formula, symmetry, system, method, remark, result, measured
Zr2TiO6, P42/mnm, "(100) surface, 7.1 Å film", r2SCAN, -, EA 4.7 eV, -
Ag4Cu4PO5, C2, far pair, PBEsol, -, average DOS within approximately ±0.4 eV of the Fermi level 0.295 states/eV per atom, -
In6AlAs6Sb, "R3m, no. 160", "neutral arsenic-on-indium antisite (site 3 of 6), 42-atom supercell, elemental reference states", SevenNet-0 (machine-learned potential), -, formation energy E_f 0.7 eV, -
chalcopyrite AgInS2, I-42d, "Cr substituting for Ag, 1 in 8", DD-RSH-CAM, "doubtful: the moment doesn't fit the electron count, so bands are partly filled on this k-mesh", calculated largest energy gap near the Fermi level 0.815 eV; calculated HOMO-LUMO energy gap ΔE_HL 0.000 eV; total spin moment per cell 4.75 μ_B; largest single-site spin moment (m_max) 4.044 μ_B, undoped AgInS2 (I-42d): band gap 1.87 eV (300 K)
Ag2ZnAsSe3S, "P1, no. 1", -, PET-MAD-S 1.6 (machine-learned potential), -, volume 25 Å³/atom, -
Pd3S4, Fd-3m, "Se substituting for S, 1 in 32", HSE06, -, average DOS within approximately ±0.4 eV of the Fermi level 0.221 states/eV per atom, -
Ti5TaCo4, "P4/mmm, no. 123", -, r2SCAN+rVV10, -, average DOS within approximately ±0.2 eV of the Fermi level 0.682 states/eV per atom; spin polarization near E_F 37.36 %; largest single-site spin moment (m_max) 1.407 μ_B, -
V4Mo, -, "slab cut parallel to the (0001) plane, ~9 Å slab cut parallel to the {111} planes of the cubic parent structure", vdW-DF3-opt1, -, work function 3.9 eV, -